Computed values

We ran hybrid DFT (HSE06) on Pb2Sn4Se5Te [No. 156] (remark: doubtful: it includes the strain energy of another functional's geometry) and found that its formation energy is -0.44 eV atom⁻¹.

When Pb2Sn6Se7S [Cm] (+1% biaxial strain in the (010) plane) is calculated with hybrid DFT (HSE06), the computed band gap is 0.83 eV.

We ran DFT (r2SCAN) on TaPt3 [Fm-3m] and found that its crystallographic density Dx is 19.97 g cm⁻³, its mean nearest-neighbor separation is 2.745 Å, its a-axis lattice constant is 6.340 Å and its avg. NN distance at the Pt site (8 neighbors) is 2.745 Å.

When TmCd3 [Pm-3m] is calculated with PBEsol+U, the lowest Γ-point phonon frequency excluding acoustic modes (imaginary reported as negative) is 63.69 1/cm.

We ran TPSS on RaAs2O6 [No. 162] (+2.4% strain along the [1-100] axis, no transverse cell relaxation) and found that its computed minimum direct energy gap is 3.712 eV.

When VRuCoAl [No. 99] (at the lattice parameters of VRuCoGa) is calculated with DFT (r2SCAN), the mean nearest-neighbor separation is 2.521 Å and the avg. NN distance at the Al site (14 neighbors) is 2.725 Å.

We ran PBEsol+DMFT on RuNi6Pd2 [No. 71] and found that its largest long-lived d-shell local moment in the paramagnetic state is 0.589 μ_B, its maximum equal-time d-shell moment is 1.643 μ_B and its m*/m_band is 1.996.

We ran hybrid DFT (HSE06) on CsNaBr2 [P4/nmm] (-1.5% biaxial strain in the (001) plane) and found that its computed band gap is 5.02 eV.

We ran MS2 on In2O3 [No. 12] (P = 5 GPa) and found that its average electron effective mass is 0.14 m_0. Measurements on In2O3 (cubic, Ia-3) at ambient pressure find an electron mass of 0.3 m_e.

When hcp Ar [No. 194] is calculated with HSE06+D3, the a-axis lattice constant is 3.929 Å, the crystallographic density Dx is 1.546 g cm⁻³ and the mean nearest-neighbor separation is 3.929 Å. As measured, Ar (P63/mmc) has a = 3.76, c = 6.141 Å (β, hP2, below 83.8 K). As measured, Ar (solid, Fm-3m) has a density of 1636 kg/m³.

We ran PET-OMat-S (machine-learned potential) on VMo2 [No. 11] and found that its atomic volume is 15.0 Å^3/atom.

When rosiaite (PbSb2O6) (P = 7.5 GPa) is calculated with DFT-PBEsol, the average electron effective mass is 0.45 m_0.

We ran MS2 on Ga2BP2As [I-4m2] (on the lattice of Al2BP2As) and found that its computed minimum direct energy gap is 0.946 eV.

When Ba2RhPdSn4 [No. 38] (P = 1.5 GPa) is calculated with DFT (r2SCAN), the N(E) within ~0.2 eV of EF is 0.430 states/eV per atom.

We ran r2SCANh on monoclinic tetrathiafulvalene (C6H4S4) (+0.5% biaxial strain parallel to (001)) and found that its computed minimum direct energy gap is 2.105 eV.

When Ta2CoAl3 [No. 194] is calculated with DFT-PBEsol, the atomic volume is 14.4 Å^3/atom.

We ran DFT-PBEsol on Pt3Ni4Si [No. 123] (P = 9 GPa) and found that its computed band gap is 0.00 eV.

We ran DFT (LDA) on Cs2SeS2 [No. 36] (remark: doubtful: it includes the strain energy of another functional's geometry) and found that its formation energy is -1.01 eV atom⁻¹.

When PbHg2ZnSe4 [No. 160] is calculated with DFT-PBEsol, the atomic volume is 29.1 Å^3/atom.

When NaAlSi [No. 129] (+2% biaxial strain parallel to (001)) is calculated with DFT (r2SCAN), the computed band gap is 0.00 eV. In the lab, unstrained NaAlSi (P4/nmm) shows a band gap of 0 eV (a metal, no gap).

When FePt5Zn4 [No. 123] is calculated with MACE-MPA-0 (machine-learned potential) (remark: without LO-TO splitting), the highest-frequency Γ mode without LO–TO splitting is 222 1/cm.

We ran DFT (r2SCAN) on Zr4N5 [No. 87] (+1.6% (001) biaxial strain, out-of-plane dimension fixed) and found that its mean nearest-neighbor separation is 2.196 Å, its minimum first-shell coordination distance d_min of N is 2.190 Å and its longest N–X distance (X = first-shell neighbor) is 2.484 Å.

We ran DFT-PBEsol on MnFeCo3Ni3 [No. 12] and found that its lowest Γ-point phonon frequency excluding acoustic modes (imaginary reported as negative) is 133.3 1/cm.

When karelianite (V2O3) (-1% biaxial strain parallel to (11-20)) is calculated with PBEsol+SOC, the net magnetic moment μ is 0.49 μB/atom.

When Cs2KHS2O8 [No. 12] is calculated with MACE-MPA-0 (machine-learned potential), the atomic volume is 18.0 Å^3/atom.

We ran GAM on MnAl2PbO6 [No. 146] (remark: not the ground state) and found that its formation energy is -1.61 eV atom⁻¹.

We ran optPBE-vdW on Sr2HfSnSe6 [No. 99] and found that its computed band gap is 0.00 eV.

When HfSe3 [No. 63] (-1% biaxial strain parallel to (010)) is calculated with v2-sregTM, the computed band gap is 0.31 eV. Experimentally, unstrained HfSe3 (P21/m) has a band gap of 1.02 eV.

When Re5Ga [No. 65] is calculated with DFT (LDA), the N(E) within ~0.2 eV of EF is 0.955 states/eV per atom.

We ran DFT-PBEsol on UAsS [No. 139] and found that its formation energy is -1.10 eV atom⁻¹.

When CoBi2O6 [No. 162] is calculated with optPBE-vdW, the atomic volume is 13.0 Å^3/atom.

When Hf2Ir3Ni3 [Pmmm] (-0.75% biaxial strain in the (010) plane) is calculated with DFT-PBEsol, the atomic volume is 13.8 Å^3/atom.